{"formula": "In5N2As3", "sg": "C2", "case": "-0.5% biaxial strain in the (001) plane", "xc": "PET-MAD-S 1.6 (machine-learned potential)", "volume [Å³/atom]": 22.2}
{"formula": "Fe₂Co₃Pt", "sg": "Cmmm, no. 65", "case": "-2% [001] uniaxial strain", "xc": "EAM (force field)", "volume [Å³/atom]": 11.4}
{"formula": "V2CN", "sg": "P4/mmm", "case": "-2.4% biaxial strain in the (110) plane", "xc": "PET-OMat-S (machine-learned potential)", "volume [Å³/atom]": 8.6}
{"formula": "NbMoAl₁₀", "sg": "P312, no. 149", "xc": "GGA-PBE", "volume [Å³/atom]": 15.9}
{"formula": "AlSc₂N₃", "sg": "C2/m, no. 12", "case": "C2/m-type order, 44% pairs of dissimilar atoms", "xc": "PET-MAD-S 1.6 (machine-learned potential)", "volume [Å³/atom]": 10.3}
{"formula": "In5Sc3N8", "sg": "P222", "xc": "SevenNet-l3i5 (machine-learned potential)", "volume [Å³/atom]": 15.5}
{"formula": "PtCoSi4", "sg": "R-3m", "xc": "PET-OMat-S (machine-learned potential)", "volume [Å³/atom]": 14.5}
{"formula": "TiMoN", "sg": "I-4m2, no. 119", "xc": "GGA-PBEsol", "volume [Å³/atom]": 11.7}
{"formula": "TiNbVN₃", "sg": "Imm2, no. 44", "case": "under biaxial strain of +1.5% in the (100) plane", "xc": "LDA", "volume [Å³/atom]": 9.5}
{"formula": "silicon(IV) oxide", "sg": "Fddd, no. 70", "case": "-0.5% [100] uniaxial strain", "measured": "unstrained SiO2 (P3121): volume 12.58 Å³/atom (diffraction)", "xc": "SevenNet-l3i5 (machine-learned potential)", "volume [Å³/atom]": 14.0}
{"formula": "NbNi₃", "sg": "Pm-3m, no. 221", "case": "pressurized to 7.5 GPa", "measured": "NbNi3 (Pmmn) at ambient pressure: volume 12.44 Å³/atom (diffraction)", "xc": "PET-OMat-S (machine-learned potential)", "volume [Å³/atom]": 12.1}
{"formula": "HfTaGe₂Si₂", "sg": "C2, no. 5", "xc": "GGA-PBE", "volume [Å³/atom]": 16.2}
{"formula": "ordered Ga₀.₅In₀.₅N", "sg": "P4/mmm, no. 123", "xc": "PET-OMat-S (machine-learned potential)", "volume [Å³/atom]": 11.6}
{"formula": "Sc₂Ga₂As₃N", "sg": "I4/mmm, no. 139", "xc": "MACE-MPA-0 (machine-learned potential)", "volume [Å³/atom]": 18.1}
{"formula": "HfZrTi₂Si₄", "sg": "Pmmm, no. 47", "case": "pressurized to 5 GPa", "xc": "GGA-PBEsol", "volume [Å³/atom]": 15.2}
{"formula": "Zr2CO", "sg": "P63/mmc", "xc": "SevenNet-0 (machine-learned potential)", "volume [Å³/atom]": 12.8}
{"formula": "monoclinic KO₃Cl", "sg": "P2₁/m, no. 11", "measured": "volume 17.05 Å³/atom (diffraction)", "xc": "PBEsol+D3", "volume [Å³/atom]": 15.9}
{"formula": "Ba₇Co₄Ge₉", "sg": "Fmm2, no. 42", "xc": "GGA-PBE", "volume [Å³/atom]": 27.6}
{"formula": "ScBN2", "sg": "P-3m1", "xc": "rev-vdW-DF2", "volume [Å³/atom]": 9.9}
{"formula": "nickel trialuminide", "sg": "C2/m, no. 12", "xc": "EAM (force field)", "volume [Å³/atom]": 15.4}
{"formula": "BaPbSn₂O₆", "sg": "P4/mmm, no. 123", "xc": "MACE-MPA-0 (machine-learned potential)", "volume [Å³/atom]": 14.3}
{"formula": "PbCaSn₂O₆", "sg": "P4/mmm, no. 123", "xc": "MACE-MPA-0 (machine-learned potential)", "volume [Å³/atom]": 13.7}
{"formula": "Ba₂PbSnF₈", "sg": "P4mm, no. 99", "xc": "PET-MAD-S 1.6+D3(BJ) (machine-learned potential)", "volume [Å³/atom]": 17.2}
{"formula": "TiVCN", "sg": "P4/mmm, no. 123", "case": "+1% [001] uniaxial strain", "xc": "CHGNet 0.3.0 (machine-learned potential)", "volume [Å³/atom]": 9.5}